Calculated properties

formula  symmetry  case  theory  remark  result  experiment
Ni2Ti2N3F3  R3, #146  (0001) biaxial strain, ε = -2%  PBE  doubtful: the gap is so narrow that the bands may be inverted  hole effective mass mh* harmonically averaged over directions 4.412 mₑ  -
In2SeS  Pmn21, #31  -  PBE  -  conduction-band effective mass 0.33 mₑ  -
ScAg2  I4/mmm  -  PBEsol  -  volume per atom 18 A^3/atom  -
Ca2ScTaO6  P4/mmm, #123  -  SevenNet-0 (machine-learned potential)  -  ΔEf -3.1 eV/atom  -
rhombohedral Ba2BiTaO6  -  -  r2SCAN  -  ΔEf -2.8 eV/atom  -
Pt2Si  P63/mmc, #194  -  PBE  -  volume per atom 15 A^3/atom  Pt2Si (I4/mmm): volume 15.49 Å³/atom (diffraction)
GeHf5N8  I-4  -  PW91  -  ΔEf -1.4 eV/atom  -
Na2AuNbO4  P-6m2  -  PBEsol  doubtful: it includes the strain energy of another functional's geometry  ΔEf -1.5 eV/atom  -
TiVO3  R-3, #148  -  PBE  not the ground state  largest single-site spin moment (m_max) 1.431 μB  -
Ta2WGe6  C222, #21  at the lattice parameters of V2WGe6  LDA  -  density of states N(E) averaged over approximately EF ± 0.2 eV 0.268 states/eV per atom  -
rock-salt TiN  Fm-3m  -3% biaxial strain in the (001) plane  GFN1-xTB (tight binding)  without LO-TO splitting  top zone-centre optical mode 367 1/cm  -
In3GaTeSe3  Pm, #6  (001) biaxial strain, ε = -1.5%  PBE0@PBE  -  computed energy band gap 1.9 eV  -